Calculated properties

Cd7CaO8(0001) slab (space group P-6m2) by r2SCAN => surface energy 0.65 J/m2
ZrCa2O4 (space group Pbca) by r2SCAN => volume 13.9 Å³/atom
Ac2CaGe2 (space group P4/mbm) by r2SCAN+rVV10 => shear modulus 41 GPa, Young's modulus 97 GPa
B2 ScAg (space group Pm-3m), (110) surface by r2SCAN => work function 3.66 eV
InAsSe (space group Pnma) by r2SCAN+rVV10 => lattice thermal conductivity along a at 300 K by the Boltzmann equation in r2SCAN 4.19 W/(m K), lattice thermal conductivity along b at 300 K by the Boltzmann equation in r2SCAN 10.93 W/(m K), lattice thermal conductivity along c at 300 K by the Boltzmann equation in r2SCAN 0.93 W/(m K), free path beyond which half of the heat is carried at 300 K by the Boltzmann equation in r2SCAN 49.4 nm, mean lattice thermal conductivity with one isotope of each element at 300 K by the Boltzmann equation in r2SCAN 5.39 W/(m K), share of the heat-carrying phonons' scattering that is by four-phonon collisions at 300 K by the Boltzmann equation in r2SCAN 10.0 %
pyrochlore Pt2Nd2O7 by HSE06 (remark: 4f levels left out) => theoretical band gap 2.67 eV
GaNb4GeC2 (space group P-6m2) by r2SCAN => shear modulus 99 GPa, Young's modulus 254 GPa
Cu2TeSe2(111) slab (space group C2/m) by r2SCAN+rVV10 (remark: perhaps lowered by a distortion) => surface energy 0.13 J/m2
In2O5P (space group P-1) by r2SCAN+rVV10 => lattice thermal conductivity along a at 300 K by the Boltzmann equation in r2SCAN 4.29 W/(m K), lattice thermal conductivity along b at 300 K by the Boltzmann equation in r2SCAN 4.96 W/(m K), lattice thermal conductivity along c at 300 K by the Boltzmann equation in r2SCAN 3.63 W/(m K), free path beyond which half of the heat is carried at 300 K by the Boltzmann equation in r2SCAN 39.7 nm, mean lattice thermal conductivity with one isotope of each element at 300 K by the Boltzmann equation in r2SCAN 4.29 W/(m K), share of the heat-carrying phonons' scattering that is by four-phonon collisions at 300 K by the Boltzmann equation in r2SCAN 7.6 %
Hf2NbAl (space group P4/mmm), (110) surface by r2SCAN => work function 4.41 eV
HfCa2O4 (space group Pbca) by PBE0 => formation energy -3.32 eV/atom
Co9Si4B2(001) slab (space group I-42m) by r2SCAN => surface energy 2.14 J/m2
CaAs2O6 (space group P63/mcm) by r2SCAN => formation energy -1.93 eV/atom
Sn2Tl2Rb(102) slab (space group I4/mmm) by r2SCAN+rVV10 => surface energy 0.50 J/m2
Mo6CsSe7 (space group R-3) by r2SCAN => spin polarisation of the current, negative for the minority spin 0.00 %, lowest plasma frequency of any direction 0.38 eV, highest plasma frequency of any direction 1.05 eV, resistivity times mean free path 96.8 10⁻¹⁶ Ω m², resistivity times mean free path, along the best axis 71.4 10⁻¹⁶ Ω m², resistivity times mean free path, along the worst axis 335.4 10⁻¹⁶ Ω m²
L21 GaNbCo2 by r2SCAN => shear modulus 99 GPa, Young's modulus 257 GPa
Ga5NiLu3(11-20) slab (space group P-62m), spin polarisation off by r2SCAN => surface energy 1.40 J/m2
Cs2Se5 (space group P212121) by r2SCAN+rVV10 => theoretical band gap 1.11 eV
Al2NiY (space group Cmcm) by r2SCAN => net magnetic moment 0.00 μB/atom
CrN2(10-10) slab (space group P63/mmc), spin polarisation off by r2SCAN => surface energy 3.10 J/m2
Zr4N3 (space group R-3m) by r2SCAN => energy above competing phases 9 meV/atom, cohesive energy 6.99 eV/atom, states at Fermi level 0.61 per eV per atom
HfTaN (space group P4/nmm) by Meep, on r2SCAN => wire-grid extinction ratio at 365 nm 18.5 dB, wire-grid transmittance at 365 nm 68 %
MnCr2O4 (space group Fd-3m) by r2SCAN => bulk modulus 189 GPa; vs experimental value: bulk modulus = 199.2 GPa (powder, synchrotron XRD in diamond-anvil cell to 9 GPa)
Sc5P2S4 (space group C2/m), spin-orbit: if heavy by r2SCAN => resistivity at 300 K of a square wire 8 nm wide in r2SCAN, with any correction for spin-orbit coupling 44.7 μΩ cm